Computed values

Crystal	Symmetry	System	measured	Method	Remark	Volume per atom [Å^3/atom]
InB3P4	P-43m	-	-	GFN1-xTB (tight binding)	-	16
rocksalt hafnium mononitride	-	-	volume 11.53 Å³/atom (diffraction)	WC	-	11
AlBN2	P-6m2	at 1 GPa	-	PBE+D3(BJ)	-	12
YSc2N3	Immm	-	-	PET-MAD-S 1.6+D3(BJ) (machine-learned potential)	-	12
tetragonal barium titanium oxide	-	uniaxially strained by -2% along [100]	unstrained BaTiO3 (P4mm): volume 12.86 Å³/atom (diffraction)	r²SCAN	-	13
LiBiTi2O6	R3	-1.5% (0001) biaxial strain	-	PBEsol	-	11
TiWO5	Pmc2_1	+2% (001) biaxial strain	-	PET-OMAD-S (machine-learned potential)	-	17
orthorhombic tridymite (silicon dioxide)	C222_1	-	volume 15.08 Å³/atom (diffraction)	PET-OMAD-S (machine-learned potential)	-	15
Al2Ga2PSb3	Amm2	at 1.5 GPa	-	PET-MAD-S 1.6 (machine-learned potential)	-	26
Be3Ga	P-6m2	-	-	MACE-MPA-0 (machine-learned potential)	doubtful: it relaxed to a cell whose proportions differ from the given one's by over 8%	10
CaLaAuSi3	Amm2	-	-	r²SCAN	-	22
Ca2FeMoO6	P2_1/c	-3% (010) biaxial strain	unstrained Ca2FeMoO6 (P21/c): volume 11.52 Å³/atom (diffraction)	PET-MAD-S 1.6 (machine-learned potential)	-	10
LiLaGeP2	Pmmm	-	-	PET-OMat-S (machine-learned potential)	-	19
Ba3ZrTi2O9	P4mm	at 15 GPa	-	PBEsol	-	12
AlB7As8	Pmm2	-	-	PBE+D3(BJ)	-	18
Co6ZrSiGe5	P6mm	at 5 GPa	-	PBEsol	-	12
Cu2CrSiO5	P4/nmm	-	-	PBE+U	-	11
Sc3GaAl2N6	Amm2	-	-	r²SCAN	-	12
MnCo2	P-3m1	at 5 GPa	-	r²SCAN	-	10
Sr2Hf2O5Te	I422	at 2 GPa	-	r²SCAN	-	16
rutile VO2	P42/mnm	spins alternating (110) planes	VO2 (P42/mnm): volume 9.77 Å³/atom (diffraction)	PBE	-	10
HfGeN2	P4/nmm	-	-	PBE	-	14
Mg2PdAl	F-43m	-	-	PBEsol	-	16
PtS	P42/mmc	+0.75% biaxial strain in the (001) plane	unstrained PtS (P42/mmc): volume 18.36 Å³/atom (diffraction)	PET-MAD-S 1.6 (machine-learned potential)	-	19
HgCd2S2Se	Imm2	-	-	PBEsol	-	26
LuTiAl2O6	P4/mmm	-	-	PBE	-	10
NaLuSe2	R-3m	-	-	optB88-vdW	-	25
cadmium monoantimonide	Pbca	-2% (010) biaxial strain	unstrained CdSb (Pbca): volume 28.46 Å³/atom (diffraction)	PBE	-	30
RuCoNiGe6	P3m1	-	-	SevenNet-0 (machine-learned potential)	-	16
InGaAl2Sb4	Cm	uniaxially strained by +1% along [001]	-	PBEsol	-	30
W2Mo2S3Te5	Pm	-	-	optB88-vdW	-	24
spinel GeFe2O4	-	uniaxially strained by -1.6% along [111]	unstrained GeFe2O4 (Fd-3m): volume 10.63 Å³/atom (diffraction)	PBE	-	11